First-principles data

| Formula | Symmetry | Case | Functional | Remark | Result | observed |
|---|---|---|---|---|---|---|
| MgSc3Pt2 | P4/mmm | - | DFT-PBEsol | - | average DOS within approximately ±0.2 eV of the Fermi level 0.753 states/eV per atom; Hill shear modulus 43.50 GPa; Hill Young's modulus EH 112.5 GPa; elastic stiffness constant C11 159.7 GPa; elastic stiffness constant C12 92.28 GPa; elastic stiffness constant C13 63.90 GPa | - |
| Hf2CoN | Cmcm, no. 63 | -2.4% uniaxial strain parallel to [010] | DFT-PBEsol | - | average DOS within approximately ±0.2 eV of the Fermi level 0.695 states/eV per atom; total energy per atom referenced to zero strain 6.572 meV per atom; uniaxial stress σ (positive in tension) -6.338 GPa | - |
| PdSn2 | Fm-3m, no. 225 | +3% uniaxial strain parallel to [001] | DFT (LDA) | - | average DOS within approximately ±0.2 eV of the Fermi level 0.377 states/eV per atom; mean Fermi velocity ⟨vF⟩ 9.550 10⁵ m/s; uniaxial stress σ (positive in tension) 1.997 GPa | - |
| BaAu2Ga | R-3m, no. 166 | - | SCAN | - | average DOS within approximately ±0.2 eV of the Fermi level 0.376 states/eV per atom; mean Fermi velocity ⟨vF⟩ 8.152 10⁵ m/s | - |
| α-Bi | - | (11-20) in-plane biaxial strain of +1.6% | DFT-PBEsol | - | average DOS within approximately ±0.2 eV of the Fermi level 0.102 states/eV per atom; total energy per atom referenced to zero strain 3.473 meV per atom; mean in-plane stress σ∥ (positive = tensile) 0.983 GPa | - |
| CuAl2-type FeGe2 | - | external pressure of 3 GPa | PBEsol+SOC | - | average DOS within approximately ±0.2 eV of the Fermi level 0.493 states/eV per atom; largest atomic spin magnetic moment 1.238 μB; maximum absolute m_orb over all atomic sites 0.021 μB | FeGe2 (tetragonal Al2Cu type, I4/mcm) at ambient pressure: ordered moment 1.2 μB (for Fe) |
| KAlO3 | P4mm, no. 99 | - | optB86b-vdW | - | average DOS within approximately ±0.2 eV of the Fermi level 1.484 states/eV per atom | - |
| BaSi2 | P6/mmm, no. 191 | (11-20) in-plane biaxial strain of -3% | DFT (r2SCAN) | - | average DOS within approximately ±0.2 eV of the Fermi level 0.537 states/eV per atom; mean Fermi velocity ⟨vF⟩ 5.778 10⁵ m/s; mean in-plane stress σ∥ (positive = tensile) -3.500 GPa | - |
| YRh2Sn | I4/mmm, no. 139 | - | r²SCAN-L | - | average DOS within approximately ±0.2 eV of the Fermi level 0.406 states/eV per atom; mean Fermi velocity ⟨vF⟩ 5.373 10⁵ m/s | - |
| HfNi6Sn | P-6m2, no. 187 | - | DFT (r2SCAN) | - | average DOS within approximately ±0.2 eV of the Fermi level 0.446 states/eV per atom | - |
| CrAuTe4 | P2/m, no. 10 | - | optPBE-vdW | not the ground state | average DOS within approximately ±0.2 eV of the Fermi level 0.305 states/eV per atom; spin polarisation in the vicinity of the Fermi level -27.38 %; largest atomic spin magnetic moment 2.922 μB | - |
| TiV2Ga3 | Cmmm, no. 65 | ε = +2.4% along [010], all other strain components zero | hybrid DFT (HSE06) | - | average DOS within approximately ±0.2 eV of the Fermi level 0.318 states/eV per atom; total energy per atom referenced to zero strain 5.402 meV per atom; uniaxial stress σ (positive in tension) 4.986 GPa | - |
| LaC8 | P6/mmm, no. 191 | - | DFT-PBEsol | - | average DOS within approximately ±0.2 eV of the Fermi level 0.185 states/eV per atom; Hill shear modulus 104.2 GPa; Hill Young's modulus EH 263.1 GPa; elastic stiffness constant C11 707.9 GPa; elastic stiffness constant C12 115.1 GPa; elastic stiffness constant C13 29.53 GPa | - |
| CuGeSbTe | R3m, no. 160 | with the lattice vectors of CuGeAsTe | v2-sregTM | - | average DOS within approximately ±0.2 eV of the Fermi level 0.166 states/eV per atom; mean Fermi velocity ⟨vF⟩ 5.337 10⁵ m/s | - |
| Sn2S2SeTe | P3m1, no. 156 | with the lattice vectors of Zr2S2SeTe | r²SCAN+rVV10 | - | average DOS within approximately ±0.2 eV of the Fermi level 0.193 states/eV per atom | - |
| Ta4Mo3 | P6/mmm, no. 191 | - | SCAN+rVV10 | - | average DOS within approximately ±0.2 eV of the Fermi level 0.880 states/eV per atom | - |
| TiAl2 | Cmmm | -3% biaxial strain in the (100) plane, other dimensions held | MS-B86bl | - | average DOS within approximately ±0.2 eV of the Fermi level 0.423 states/eV per atom; total energy per atom referenced to zero strain 27.27 meV per atom; mean in-plane stress σ∥ (positive = tensile) -9.258 GPa | - |
| Ru2PtAl3 | Cmmm | - | DFT-PBEsol | - | average DOS within approximately ±0.2 eV of the Fermi level 0.271 states/eV per atom; Hill shear modulus 122.1 GPa; Hill Young's modulus EH 308.9 GPa; VRH Poisson's ratio 0.264; longitudinal wave velocity of the polycrystalline aggregate 6.212 km/s; vt (polycrystal) 3.516 km/s | - |
| Ca2PtNi3 | R-3m, no. 166 | - | r²SCAN+SOC | - | average DOS within approximately ±0.2 eV of the Fermi level 0.842 states/eV per atom | - |
| Li4Al3 | Immm, no. 71 | - | DFT-PBEsol | - | average DOS within approximately ±0.2 eV of the Fermi level 0.332 states/eV per atom | - |
| Ba2N2F | C2/c, no. 15 | (001) in-plane biaxial strain of +1% | DFT-PBEsol | - | average DOS within approximately ±0.2 eV of the Fermi level 0.396 states/eV per atom; total energy per atom referenced to zero strain 0.871 meV per atom; mean in-plane stress σ∥ (positive = tensile) 0.587 GPa | - |
| La4Ag3Zn | P4/mmm, no. 123 | external pressure of 4 GPa | DFT-PBEsol | - | average DOS within approximately ±0.2 eV of the Fermi level 0.989 states/eV per atom | - |
| Cr2O | P-3m1, no. 164 | with the lattice vectors of V2O | r²SCAN+SOC | - | average DOS within approximately ±0.2 eV of the Fermi level 0.741 states/eV per atom; largest atomic spin magnetic moment 2.141 μB; maximum absolute m_orb over all atomic sites 0.023 μB | - |
| Sc3Al | I4/mmm, no. 139 | - | DFT-PBEsol | - | average DOS within approximately ±0.2 eV of the Fermi level 1.329 states/eV per atom; mean Fermi velocity ⟨vF⟩ 1.930 10⁵ m/s; ħω_p (directional average) 3.026 eV; ab-plane unscreened plasma frequency 2.783 eV; bare c-axis plasma frequency ωp,c 3.460 eV; directionally averaged resistivity–mean free path product 14.39 10⁻¹⁶ Ω m² | - |
| NbPS | Immm, no. 71 | - | DFT-PBEsol | - | average DOS within approximately ±0.2 eV of the Fermi level 0.613 states/eV per atom | - |
| CaNi2GaSi | I4mm, no. 107 | - | DFT (r2SCAN) | - | average DOS within approximately ±0.2 eV of the Fermi level 0.597 states/eV per atom; ħω_p (directional average) 5.322 eV; ab-plane unscreened plasma frequency 5.473 eV; bare c-axis plasma frequency ωp,c 5.004 eV; directionally averaged resistivity–mean free path product 9.841 10⁻¹⁶ Ω m²; basal-plane resistivity scaling figure of merit (ρ0λ) 8.553 10⁻¹⁶ Ω m² | - |
| LaPdCuZn | R3m, no. 160 | (11-20) in-plane biaxial strain of -2.4% | DFT (LDA) | - | average DOS within approximately ±0.2 eV of the Fermi level 0.591 states/eV per atom; mean Fermi velocity ⟨vF⟩ 4.872 10⁵ m/s | - |
| Pd | Fm-3m, no. 225 | -0.8% uniaxial strain parallel to [111] | DFT-PBEsol | - | average DOS within approximately ±0.2 eV of the Fermi level 2.185 states/eV per atom; mean Fermi velocity ⟨vF⟩ 2.993 10⁵ m/s; ħω_p (directional average) 7.537 eV; ab-plane unscreened plasma frequency 7.440 eV; bare c-axis plasma frequency ωp,c 7.728 eV; directionally averaged resistivity–mean free path product 3.998 10⁻¹⁶ Ω m² | unstrained Pd (Fm-3m): plasma energy 6.5 eV (crystalline, Drude range up to 0.16 eV, damping 0.16 eV, optical), plasma energy 5.5 eV |
| TiAl2Si2 | P-3m1, no. 164 | - | DFT (LDA) | - | average DOS within approximately ±0.2 eV of the Fermi level 0.317 states/eV per atom | - |
| PtCuAl | Ama2 | - | DFT-PBEsol | - | average DOS within approximately ±0.2 eV of the Fermi level 0.342 states/eV per atom; Hill shear modulus 44.69 GPa; Hill Young's modulus EH 124.1 GPa; ħω_p (directional average) 6.892 eV; directionally averaged resistivity–mean free path product 8.828 10⁻¹⁶ Ω m²; VRH Poisson's ratio 0.389 | - |
| NbCo2B4 | Immm, no. 71 | - | BEEF-vdW | - | average DOS within approximately ±0.2 eV of the Fermi level 0.308 states/eV per atom | - |
| In2Al3AsBi4 | R3m, no. 160 | with the lattice vectors of In2Al3AsSb4 | r²SCAN+SOC | - | average DOS within approximately ±0.2 eV of the Fermi level 0.065 states/eV per atom | - |